Simulation summary

Formula; Space group; System; Method; Remark; Result; experiment
ordered Na0.75Li0.25S; P-3m1, no. 164; under biaxial strain of +1.2% in the (0001) plane; PBEsol; doubtful; harmonic mean of the directional hole effective masses 1.213 m0; -
ZnCu2GeTe4; I-42m, no. 121; (001)-plane biaxial strain: +1%, cell clamped out of plane; r2SCAN; -; "ΔE vs. the undeformed cell 1.809 meV/atom; average of the two in-plane principal stresses (tension taken as positive) 1.103 GPa"; -
WN2; P63/mmc, no. 194; -1.2% uniaxial deformation along [0001]; PW91; -; calculated Eg 1.33 eV; -
AlGa2ScSe6; R3, no. 146; -; LDA; -; "elastic modulus C13 53.04 GPa; elastic modulus C33 119.6 GPa; elastic modulus C44 23.10 GPa; Poisson's ratio from the Hill-averaged bulk and shear moduli 0.347; polycrystalline longitudinal sound velocity 4.607 km/s; S-wave velocity of the polycrystalline material 2.232 km/s"; -
CsCl; Pm-3m, no. 221; under biaxial strain of -3% in the (110) plane; AM05; -; lowest optical phonon frequency at Γ (imaginary shown as negative) 79.28 cm⁻¹; -
CdI2-type SnSe2; -; uniaxial strain ∥ [1-100]: +1.5%, transverse dimensions constant; GW (G0W0@PBE); -; calculated Eg 0.68 eV; unstrained SnSe2 (P-3m1): band gap 1.05 eV (approximate value)
W2Mo2S5Se3; -; sheet; PBEsol; doubtful; conduction band minimum below the vacuum level 3.59 eV; -
fluorite-type SrCl2; Fm-3m; -1% biaxial strain in the (001) plane; r²SCAN+D3(BJ)-ATM; -; "lowest optical phonon frequency at Γ (imaginary shown as negative) 149.6 cm⁻¹; average high-frequency dielectric constant 2.807; zero-frequency electronic refractive index (directional average) 1.675; ne − no 0.003"; unstrained SrCl2 (Fm-3m): electronic permittivity 2.86 (Lorentz-oscillator analysis of infrared reflectivity), refractive index 1.65 (at 589 nm)
Sc; R-3m, no. 166; under biaxial strain of +2% in the (0001) plane; PET-MAD-S 1.6 (machine-learned potential); -; "ΔE vs. the undeformed cell 6.611 meV/atom; average of the two in-plane principal stresses (tension taken as positive) 1.997 GPa"; -
Zr2HfGeO8; C222, no. 21; -; PBE; doubtful: it includes the strain energy of another functional's geometry; formation enthalpy -2.95 eV per atom; -
AgHf2; I4/mmm, no. 139; -; r2SCAN; -; "D(E) averaged from about 0.2 eV below to about 0.2 eV above EF 0.355 states/eV per atom; Fermi-surface average of vF 5.061 10⁵ m/s"; -
Zn5C2Te; P-62m, no. 189; -; PBE; -; atomic volume 17.1 Å^3/atom; -